Simulation summary

compound, space group, case, functional, remark, result, experimental value
GaAlTiCd, Pmmm, 1:1 superlattice, HSE06 hybrid DFT, -, density of states within about 0.4 eV of the Fermi energy 0.274 states/eV per atom; shear modulus (VRH average) 63.54 GPa; polycrystalline Young's modulus (Hill) 158.3 GPa; largest normal-mode wavenumber at the simulation cell's Brillouin-zone center 293.3 cm⁻¹; Voigt-Reuss-Hill Poisson ratio ν_VRH 0.246; polycrystalline longitudinal sound velocity 5.441 km/s, -
Ni2YSiGe, P4/nmm, 1:1 superlattice, MACE-MPA-0 (machine-learned potential), -, shear modulus (VRH average) 56.35 GPa; polycrystalline Young's modulus (Hill) 146.4 GPa; elastic constant C11 206.0 GPa; elastic constant C12 59.79 GPa; elastic constant C13 99.74 GPa; elastic constant C33 162.4 GPa, -
Co3MoNb2Ti2, P4mm, 2:2 superlattice, r2SCAN meta-GGA, doubtful: it includes the strain energy of another functional's geometry, ΔHf -0.20 eV per atom, -
Cs6TeSe5, P31m, -, PET-OMat-S+D3(BJ) (machine-learned potential), -, shear modulus (VRH average) 5.59 GPa; polycrystalline Young's modulus (Hill) 14.70 GPa; elastic constant C11 24.27 GPa; elastic constant C12 14.80 GPa; elastic constant C13 8.30 GPa; elastic constant C33 14.46 GPa, -
TiZrK2O6, Cm, 1:1 superlattice, DFT-LDA, doubtful: it includes the strain energy of another functional's geometry, ΔHf -2.72 eV per atom, -
A15 PdTi3, -, -, optB86b-vdW, -, density of states within about 0.4 eV of the Fermi energy 1.372 states/eV per atom, -
fergusonite YNbO4, C2/c, -, HSE06 hybrid DFT, -, Y–neighbour distance averaged over the 8 closest atoms 2.356 Å, -
L10 PtNi, P4/mmm, -, mBEEF, -, density of states within about 0.4 eV of the Fermi energy 0.942 states/eV per atom; spin polarisation in the vicinity of the Fermi level -50.13 %; highest spin magnetic moment among all atomic sites 0.966 μ_B, "Ni0.5Pt0.5 (alloy, Fm-3m): ordered moment 0.28 μB (for Ni, magnetic diffuse neutron scattering)"
Mo3WTe2S2Se4, Pm, 4 + 4 superlattice, r2SCAN+D3(BJ), -, atomic volume 21.1 Å³ per atom, -
fluorite-type CuAl2, Fm-3m, -, HSE06 hybrid DFT, -, ΔHf -0.17 eV per atom, CuAl2 (I4/mcm): formation enthalpy -9.75 kcal/mol (298 K)
LuOBr, -, "freestanding sheet, two monolayers in the same orientation, bromine above oxygen", HISS+SOC, -, theoretical bandgap 5.44 eV, -
FeWTa2, P4/mmm, -, HSE06 hybrid DFT, -, density of states within about 0.4 eV of the Fermi energy 0.550 states/eV per atom; spin polarisation in the vicinity of the Fermi level 19.08 %; highest spin magnetic moment among all atomic sites 2.348 μ_B, -
ZnMgSr2P2F2, P-4m2, 1:1 superlattice, HSE06 hybrid DFT, -, D_calc 3.969 g cm⁻³; mean nearest-neighbor separation 2.508 Å; lattice parameter a 4.096 Å; unit-cell edge length c 9.099 Å; Mg–neighbour distance averaged over the 4 closest atoms 2.531 Å; Zn–neighbour distance averaged over the 4 closest atoms 2.531 Å, -
La2Y2PTeSe2, Pm, 1 + 1 superlattice, r2SCAN meta-GGA, -, ΔHf -1.99 eV per atom, -
alpha-MoB2, P6/mmm, -, r2SCAN meta-GGA, -, ΔHf -0.27 eV per atom, "formation enthalpy -96.2 kJ/mol (hexagonal, 298 K)"
MgCaRbCsSb2, Pmm2, 1:1 superlattice, TASK, -, effective mass of electrons 0.31 m_0, -
Co4PdPtNi6, P3m1, 1 + 1 superlattice, OFR2, -, net magnetization 0.97 Bohr magnetons per atom, -
AuPd3Fe2, Cmmm, -, EAM (force field), -, atomic volume 14.1 Å³ per atom, -
CuZr2AsP, P3m1, 2:2 superlattice, PET-MAD-S 1.6 (machine-learned potential), -, atomic volume 17.3 Å³ per atom, -
In3AuLa, I4mm, -, HSE06 hybrid DFT, -, density of states within about 0.4 eV of the Fermi energy 0.247 states/eV per atom, -
GaRhMo6, Pm-3, -, r2SCAN meta-GGA, -, atomic volume 15.2 Å³ per atom, -
MgCaSrBa, Pm, 2:2 superlattice, r2SCAN meta-GGA, -, elastic-constant Debye temperature TD 156.8 K, -
RhTa3, Pm-3n, -, HSE06 hybrid DFT, -, theoretical bandgap 0.00 eV, "band gap 0 eV (A15, a metal, no gap)"
WNbC2, Pmm2, 3:3 superlattice, DFT (PBEsol), -, density of states within about 0.4 eV of the Fermi energy 0.520 states/eV per atom, -